Computed values

* RbLiBr2 [Immm, orthorhombic]: MACE-MPA-0+D3(BJ) (machine-learned potential) cell volume per atom 31 Å³/atom; vs experiment: RbLiBr2 (Cmcm): volume = 31.56 Å³/atom (diffraction)